Computed values

Calculations on Ca2Sb2O7 (C2/m) with DFT (LDA) yield a volume of 15.8 Å³/atom. Experiment gives Ca2Sb2O7 (Fd-3m) a volume of 12.27 Å³/atom (diffraction).